Pb2SnS2Se in Imm2, +1% strain applied along the [100] axis
functional: PBEsol
cell parameter a: 4.212 Å
b: 5.919 Å
unit-cell parameter c: 12.46 Å
ρ: 7.229 g/cm^3
mean nearest-neighbor separation: 2.920 Å
shortest Pb–neighbor distance in the first coordination shell: 2.921 Å

MnNiS2 in R-3m
functional: LDA
cell parameter a: 3.335 Å
unit-cell parameter c: 16.37 Å
ρ: 5.617 g/cm^3
mean nearest-neighbor separation: 2.345 Å

K3CrF7 in P4/mbm
functional: PBE
cell parameter a: 8.033 Å
unit-cell parameter c: 5.632 Å
ρ: 2.762 g/cm^3
mean nearest-neighbor separation: 2.171 Å
shortest Cr–neighbor distance in the first coordination shell: 1.827 Å
maximum distance from Cr to its first-shell neighbors: 1.880 Å

FeNi3B2 in Fmm2, +1% strain applied along the [010] axis
functional: PBEsol
remark: not the ground state
cell parameter a: 4.155 Å
b: 7.101 Å
unit-cell parameter c: 6.978 Å
ρ: 8.182 g/cm^3
mean nearest-neighbor separation: 2.108 Å
shortest B–neighbor distance in the first coordination shell: 2.077 Å

TaSiC2 in P3m1
functional: LDA
cell parameter a: 3.183 Å
unit-cell parameter c: 16.39 Å
ρ: 8.076 g/cm^3
mean nearest-neighbor separation: 1.949 Å
shortest Ta–neighbor distance in the first coordination shell: 2.024 Å
maximum distance from Ta to its first-shell neighbors: 2.139 Å

PdNi2In3 in R3m, pressurized to 4 GPa
functional: PBE
cell parameter a: 4.210 Å
unit-cell parameter c: 21.43 Å
ρ: 8.605 g/cm^3
mean nearest-neighbor separation: 2.569 Å
average distance from the Ni site to its 8 nearest neighbors: 2.614 Å

Nb9Co4Ge in I4/mcm
functional: PBE
cell parameter a: 13.21 Å
unit-cell parameter c: 5.062 Å
measured: a = 13.278, c = 5.042 Å (diffraction)

hexagonal hafnium diboride, under biaxial strain of +1.6% in the (0001) plane
functional: PBEsol
cell parameter a: 3.176 Å
unit-cell parameter c: 3.419 Å
ρ: 11.13 g/cm^3
mean nearest-neighbor separation: 2.058 Å
shortest B–neighbor distance in the first coordination shell: 1.834 Å
maximum distance from B to its first-shell neighbors: 1.834 Å
measured: unstrained HfB2 (P6/mmm): density 11.2 g/cm³ (ceramic, bulk density); unstrained HfB2 (ZrB2 type, hexagonal, P6/mmm): a = 3.141, c = 3.47 Å (X-ray diffraction)

WTeMo2O12 in I4mm, under biaxial strain of +2% in the (001) plane
functional: PBE
cell parameter a: 7.759 Å
unit-cell parameter c: 7.732 Å
ρ: 4.962 g/cm^3
mean nearest-neighbor separation: 1.884 Å
shortest Te–neighbor distance in the first coordination shell: 1.939 Å
maximum distance from Te to its first-shell neighbors: 1.955 Å

Ni4AgZn5 in P4/mmm
functional: PBE
cell parameter a: 2.741 Å
unit-cell parameter c: 17.13 Å
ρ: 8.638 g/cm^3
mean nearest-neighbor separation: 2.541 Å
shortest Ag–neighbor distance in the first coordination shell: 2.741 Å
maximum distance from Ag to its first-shell neighbors: 2.866 Å

Zn2PI in R3m, pressurized to 0.5 GPa
functional: PBEsol
cell parameter a: 4.019 Å
unit-cell parameter c: 21.17 Å
ρ: 4.855 g/cm^3
mean nearest-neighbor separation: 2.388 Å
shortest Zn–neighbor distance in the first coordination shell: 2.244 Å
maximum distance from Zn to its first-shell neighbors: 2.322 Å

Hf2RuNiSi2 in R-3m, pressurized to 6 GPa
functional: LDA
cell parameter a: 3.874 Å
unit-cell parameter c: 22.18 Å
ρ: 9.898 g/cm^3
mean nearest-neighbor separation: 2.452 Å
shortest Ni–neighbor distance in the first coordination shell: 2.380 Å
maximum distance from Ni to its first-shell neighbors: 2.523 Å

LaYIn2O6 in P4/mmm, at 1.5 GPa
functional: r2SCAN
cell parameter a: 4.103 Å
unit-cell parameter c: 8.202 Å
ρ: 6.656 g/cm^3
mean nearest-neighbor separation: 2.215 Å
average distance from the In site to its 6 nearest neighbors: 2.051 Å

Au3Ag5 in Pm, -1% strain applied along the [100] axis
functional: PBEsol
cell parameter a: 6.787 Å
b: 2.865 Å
unit-cell parameter c: 6.897 Å
ρ: 14.01 g/cm^3
mean nearest-neighbor separation: 2.848 Å
shortest Au–neighbor distance in the first coordination shell: 2.836 Å

Cu2CoSiS4 in I-42m, pressurized to 5 GPa
functional: PBEsol
cell parameter a: 5.031 Å
unit-cell parameter c: 10.18 Å
ρ: 4.413 g/cm^3
mean nearest-neighbor separation: 2.165 Å
shortest Cu–neighbor distance in the first coordination shell: 2.211 Å
maximum distance from Cu to its first-shell neighbors: 2.211 Å
measured: Cu2CoSiS4 (I-42m) at ambient pressure: a = 5.264, c = 10.316 Å (diffraction); Cu2CoSiS4 (tetragonal, I-42m) at ambient pressure: density 3.9764 g/cm³ (calculated from X-ray cell)

lanthanum lutetium oxide in P21/m
functional: PBEsol
cell parameter a: 5.749 Å
b: 3.709 Å
unit-cell parameter c: 6.560 Å
ρ: 8.591 g/cm^3
mean nearest-neighbor separation: 2.220 Å
interaxial angle β in the conventional cell: 90.85 deg

Er2Fe3Ge5 in Ibam
functional: PBE
cell parameter a: 9.528 Å
b: 12.08 Å
unit-cell parameter c: 5.582 Å

Pt3Cd4 in C2/m, under biaxial strain of -1.5% in the (001) plane
functional: PBE
cell parameter a: 12.36 Å
b: 4.405 Å
unit-cell parameter c: 5.654 Å
ρ: 11.82 g/cm^3
mean nearest-neighbor separation: 2.736 Å
shortest Pt–neighbor distance in the first coordination shell: 2.708 Å

CrTiCN in Cm, under biaxial strain of +1% in the (001) plane
functional: PBEsol
cell parameter a: 5.112 Å
b: 3.020 Å
unit-cell parameter c: 5.024 Å
ρ: 5.745 g/cm^3
mean nearest-neighbor separation: 2.063 Å
shortest Cr–neighbor distance in the first coordination shell: 2.035 Å

Nb4C3N in Fmm2
functional: r2SCAN
cell parameter a: 5.720 Å
b: 6.066 Å
unit-cell parameter c: 10.49 Å
ρ: 7.691 g/cm^3
mean nearest-neighbor separation: 2.247 Å

PtSTe in Cm, +3% strain applied along the [010] axis
functional: PBEsol
cell parameter a: 10.22 Å
b: 7.809 Å
unit-cell parameter c: 8.146 Å
ρ: 9.078 g/cm^3
mean nearest-neighbor separation: 2.498 Å
shortest Te–neighbor distance in the first coordination shell: 2.638 Å

Zr2NbN3 in Immm, under biaxial strain of +1.2% in the (001) plane
functional: PBE
cell parameter a: 3.242 Å
b: 4.585 Å
unit-cell parameter c: 9.549 Å
ρ: 7.426 g/cm^3
mean nearest-neighbor separation: 2.265 Å
shortest Nb–neighbor distance in the first coordination shell: 2.276 Å

HfZr4CN4 in Imm2
functional: PBEsol
cell parameter a: 3.230 Å
b: 4.563 Å
unit-cell parameter c: 16.16 Å
ρ: 8.528 g/cm^3
mean nearest-neighbor separation: 2.266 Å
shortest Hf–neighbor distance in the first coordination shell: 2.240 Å

Au5Cu3Sn8 in C2/m, under biaxial strain of +0.75% in the (001) plane
functional: r2SCAN
cell parameter a: 13.11 Å
b: 4.325 Å
unit-cell parameter c: 12.95 Å
ρ: 10.30 g/cm^3
mean nearest-neighbor separation: 2.701 Å
shortest Cu–neighbor distance in the first coordination shell: 2.620 Å

Zr2TiPdSi4 in Pm, +3% strain applied along the [001] axis
functional: r2SCAN
cell parameter a: 5.269 Å
b: 3.689 Å
unit-cell parameter c: 6.795 Å
ρ: 5.677 g/cm^3
mean nearest-neighbor separation: 2.563 Å
shortest Si–neighbor distance in the first coordination shell: 2.486 Å

Ga4Al2N3P3 in P3m1
functional: PBEsol
cell parameter a: 3.501 Å
unit-cell parameter c: 17.34 Å
ρ: 4.219 g/cm^3
mean nearest-neighbor separation: 2.089 Å
shortest Al–neighbor distance in the first coordination shell: 2.068 Å
maximum distance from Al to its first-shell neighbors: 2.351 Å

ordered Bi2S1.5Te1.5 in R3m, under biaxial strain of -0.5% in the (0001) plane
functional: PBE+D3(BJ)
cell parameter a: 4.166 Å
unit-cell parameter c: 58.01 Å
ρ: 7.513 g/cm^3
mean nearest-neighbor separation: 2.949 Å
shortest S–neighbor distance in the first coordination shell: 2.769 Å
maximum distance from S to its first-shell neighbors: 3.000 Å

CoV2S2Se2 in Cm, under biaxial strain of +1% in the (001) plane
functional: LDA
cell parameter a: 12.15 Å
b: 3.258 Å
unit-cell parameter c: 5.810 Å
ρ: 6.182 g/cm^3
mean nearest-neighbor separation: 2.299 Å
shortest V–neighbor distance in the first coordination shell: 2.260 Å

Al5C3N in P63/mmc, -1% strain applied along the [0001] axis
functional: PBEsol
cell parameter a: 3.337 Å
unit-cell parameter c: 20.62 Å
ρ: 3.088 g/cm^3
mean nearest-neighbor separation: 1.951 Å
shortest N–neighbor distance in the first coordination shell: 1.927 Å
maximum distance from N to its first-shell neighbors: 1.983 Å
measured: unstrained Al5C3N (P63mc): density 3.039 g/cm³ (X-ray density, X-ray diffraction)

ordered Hf0.5Ti0.5GeSi in F222, under biaxial strain of -0.8% in the (010) plane
functional: PBE
cell parameter a: 5.007 Å
b: 8.670 Å
unit-cell parameter c: 8.840 Å
ρ: 7.405 g/cm^3
mean nearest-neighbor separation: 2.630 Å
shortest Ti–neighbor distance in the first coordination shell: 2.648 Å

TiGeSi in F222
functional: PBE
cell parameter a: 4.935 Å
b: 8.471 Å
unit-cell parameter c: 8.700 Å
ρ: 5.428 g/cm^3
mean nearest-neighbor separation: 2.596 Å
shortest Ti–neighbor distance in the first coordination shell: 2.599 Å

ordered Ta0.5Nb0.5Mo0.5W0.5N2 in Pmm2
functional: r2SCAN
cell parameter a: 2.869 Å
b: 2.907 Å
unit-cell parameter c: 10.07 Å
ρ: 12.05 g/cm^3
mean nearest-neighbor separation: 2.194 Å
shortest Nb–neighbor distance in the first coordination shell: 2.204 Å